r²SCAN+D3(BJ) gives TiLaNO2 in I212121 (remark: without LO-TO splitting) a highest zone-center phonon of 870 cm-1.

PET-MAD-S 1.6 (machine-learned potential) predicts that Pd5Mg in Cmmm (remark: without LO-TO splitting) has a highest zone-center phonon of 267 cm-1.

PBEsol gives Zn3NiMg2 in R-3m (remark: without LO-TO splitting) a highest zone-center phonon of 304 cm-1.

r2SCAN predicts that InYS2 in P63/mmc (remark: without LO-TO splitting) has a highest zone-center phonon of 307 cm-1.

PET-MAD-S 1.6+D3(BJ) (machine-learned potential) predicts that TaCs2SCl5 in I4mm (remark: without LO-TO splitting) has a highest zone-center phonon of 473 cm-1.

r2SCAN predicts that hafnon (HfSiO4) (-1.5% biaxial strain in the (001) plane) (remark: without LO-TO splitting) has a highest zone-center phonon of 1048 cm-1. In experiments on unstrained HfSiO4 (I41/amd), the highest zone-centre phonon is 1018 cm⁻¹ (Raman spectroscopy).

PBEsol gives InAgAuSn in I-4m2 (remark: without LO-TO splitting) a highest zone-center phonon of 144 cm-1.

MACE-MPA-0 (machine-learned potential) predicts that HfZrTa2Ge2 in I4mm (-0.5% uniaxial strain along [110]) (remark: without LO-TO splitting) has a highest zone-center phonon of 227 cm-1.

PBEsol gives Al3NiPtRh in P3m1 (remark: without LO-TO splitting) a highest zone-center phonon of 327 cm-1.

PET-OMAD-S (machine-learned potential) gives AlCdSbS in R3m (remark: without LO-TO splitting) a highest zone-center phonon of 406 cm-1.

r2SCAN gives ordered Mg0.2Cd0.8Se0.2Te0.8 in Imm2 (remark: without LO-TO splitting) a highest zone-center phonon of 266 cm-1.

vdW-DF-C09 predicts that HgNaCsSe2 in I-4m2 (remark: without LO-TO splitting) has a highest zone-center phonon of 240 cm-1.

MACE-MPA-0 (machine-learned potential) predicts that BiCs2OF5 in I4mm (remark: doubtful: it relaxed to a cell whose proportions differ from the given one's by over 8%; without LO-TO splitting) has a highest zone-center phonon of 619 cm-1.

PBEsol predicts that NiTiGe half-Heusler (remark: without LO-TO splitting) has a highest zone-center phonon of 289 cm-1.

HSE06 predicts that cuprite (Cu2O) (+3% shear strain between [110] and [001]) (remark: without LO-TO splitting) has a highest zone-center phonon of 630 cm-1. Experimentally, unstrained Cu2O (cuprite, Pn-3m) has a highest zone-centre phonon of 605 cm⁻¹ (single crystal, infrared reflectance with Kramers-Kronig transformation).

WC gives AlSr2O4 in I4/mmm (remark: without LO-TO splitting) a highest zone-center phonon of 675 cm-1.

PBEsol gives ordered Ga0.8Al0.2P in I-4 (remark: without LO-TO splitting) a highest zone-center phonon of 429 cm-1.

PBEsol predicts that W2TaB6 in R-3m (-1% uniaxial strain along [11-20]) (remark: without LO-TO splitting) has a highest zone-center phonon of 916 cm-1.

r²SCAN+D3(BJ) gives AsSeCl in P3m1 (+3% biaxial strain in the (0001) plane) (remark: without LO-TO splitting) a highest zone-center phonon of 262 cm-1.

r2SCAN gives c-BN (-1.5% uniaxial strain along [111]) (remark: without LO-TO splitting) a highest zone-center phonon of 1088 cm-1. In the lab, unstrained BN (zinc blende (cubic), F-43m) shows a highest zone-centre phonon of 1056 cm⁻¹ (Raman scattering).

PBEsol predicts that InPt5 in P-62m (+1.6% biaxial strain in the (0001) plane, other dimensions held) (remark: without LO-TO splitting) has a highest zone-center phonon of 170 cm-1.

MACE-MPA-0 (machine-learned potential) gives Ti4Ta4SiGe3 in Amm2 (remark: without LO-TO splitting) a highest zone-center phonon of 343 cm-1.

MACE-MPA-0 (machine-learned potential) predicts that HgCa2Ge in Fm-3m (remark: without LO-TO splitting) has a highest zone-center phonon of 163 cm-1.

PET-OMat-S (machine-learned potential) gives Al2CO in R-3m (remark: without LO-TO splitting) a highest zone-center phonon of 732 cm-1.

r2SCAN predicts that GeSi6C in P3m1 (+1% biaxial strain in the (0001) plane) (remark: without LO-TO splitting) has a highest zone-center phonon of 641 cm-1.

HSEsol gives MgPd2In3 in P6/mmm (remark: without LO-TO splitting) a highest zone-center phonon of 252 cm-1.

PBEsol gives LiCsSe in P42/mmc (remark: without LO-TO splitting) a highest zone-center phonon of 183 cm-1.

r2SCAN predicts that cubic CdCsCl3 (remark: without LO-TO splitting) has a highest zone-center phonon of 235 cm-1.

HSE06 gives Y2ZrN3 in I4/mmm (remark: without LO-TO splitting) a highest zone-center phonon of 561 cm-1.

PET-OMAD-S (machine-learned potential) gives cubic double perovskite WZnBa2O6 (remark: without LO-TO splitting) a highest zone-center phonon of 803 cm-1. Measurements on it find a highest zone-centre phonon of 822 cm⁻¹ (powder, Raman).

HSE06 predicts that Co2CdO3 in P3m1 (remark: not the ground state; without LO-TO splitting) has a highest zone-center phonon of 580 cm-1.

HSE06 gives TiNbGa2As2 in P4mm (remark: without LO-TO splitting) a highest zone-center phonon of 276 cm-1.